First-principles data

ThNI [R-3m], (0001) surface by HSE06, with the vacuum from r²SCAN+rVV10 → ionization potential from the HSE06 hybrid functional 6.53 eV, HSE06 electron affinity 3.77 eV
LaIr [Fm-3m], (311) surface by DFT-PBE → work function φ 2.49 eV
CsNaRu3As3 [P4mm] by r²SCAN+rVV10 → formation energy per atom -0.44 eV per atom
TiN: the TiN(001) surface with 2 Al added and 1 N removed, structure 2fc3dc by our DFT code (PBEsol) → ΔE vs. initial structure -0.56 eV
PdThTe [P4/nmm] by r²SCAN+rVV10 → mean atomic volume 26.0 Å³/atom
CaLa₃H₁₁ [Pm3̄m] by DFT-r2SCAN → formation energy per atom -0.66 eV per atom
B1 BaSe by DFT-r2SCAN → mean atomic volume 36.7 Å³/atom; vs measured: volume 35.94 Å³/atom (diffraction)
RbBeBO₃ [P6̄] by DFT-r2SCAN → mean atomic volume 13.9 Å³/atom
2H-AuAlO2 [P63/mmc], (10-10) surface, against: TiO2 by band alignment (HSE06, as a correction to r²SCAN+rVV10) → CBO with respect to rutile TiO₂ (HSE06, lowest-energy surface) 1.25 eV, HSE06 valence band offset E_v(rutile TiO₂) − E_v(material) -2.84 eV, limiting carrier injection barrier from rutile TiO₂ (HSE06) -2.84 eV
K2NiF4-type Ba2RuO4 [I4/mmm] by r²SCAN+rVV10 (remark: the magnetic order is undecided) → net magnetic moment μ 0.29 Bohr magnetons per atom
ZrGa3 [Pm-3m] by DFT-r2SCAN → formation energy per atom -0.48 eV per atom
Li16Ga15AlO32 [R-3m] by DFT-r2SCAN → calculated energy band gap 4.82 eV
ZnTe incorporating 3% MgTe and 10^17.7 lithium atoms per cm³, grown at 1000 °C with anion share 0.55 under a hydrogen pressure of 10^0 bar and subsequently heat-treated at 450 °C by our DFT code (r²SCAN) → dopant chemical potential relative to saturation -0.941 eV
Ga2In2As3Sb at −2% strain by VASP (HSE06, coarse mesh) → log10 of the direct eeh Auger coefficient -27.17 cm⁶/s, log₁₀ C_hhe (direct) -26.62 cm⁶/s, min(ΔE_ΓX, ΔE_ΓL) 0.469 eV
TlAlO₂ [Ima2] by DFT-HSE06 → calculated E_g (direct) 3.80 eV, volumetric mass density 7.25 g/cm^3, E_compound − E_competing phases -1 meV atom⁻¹
Cs2Zr11NbTe8 [P4mm] by DFT-r2SCAN → mean atomic volume 30.6 Å³/atom